DFT results

With HSE, we obtain for SnTa2O6 (space group C2/c) a computed direct band gap of 3.09 eV.
Calculations on VFe3O6 (space group C2/c, #15) with r2SCAN+U yield a ρ of 4.77 g/cc and a ΔE vs. competing phases of 42 meV/atom.
With HSE, we obtain for Nb9O18I10 (space group C2/m, #12) a computed direct band gap of 1.39 eV.
With r²SCAN, we obtain for SnFe2S4 (space group I4, #79) an enthalpy of formation of -0.47 eV/atom.
With r²SCAN, we obtain for θ-Al2O3 (space group C2/m, #12) a shear modulus G of 113 GPa and an elastic modulus of 287 GPa. Experimentally, Al2O3 (R-3c) has a Young's modulus of 380 GPa (FP fiber). Experimentally, Al2O3 (phase not stated) has a shear modulus of 162 GPa (ceramic, high purity).
With r2SCAN+U, we obtain for MnO2 (space group C2/m, #12) a maximum local magnetic moment of 2.71 μB, a saturation magnetization of 0.37 T and an energy by which FM order is favored over the best competing order of -12 meV per magnetic atom. In the lab, MnO2 (rutile, P42/mnm) shows an ordered moment of 2.34 μB (for Mn, neutron scattering).
Calculations on Sr2OIF (space group Cmme, #67) with r2SCAN+rVV10 yield an atomic volume of 24.2 A^3/atom.
With the free ion's multiplets, we obtain for NaEuC2O6 (space group R-3, #148) an effective paramagnetic moment μ_eff of the isolated f-electron ion at 300 K of 3.1 μB.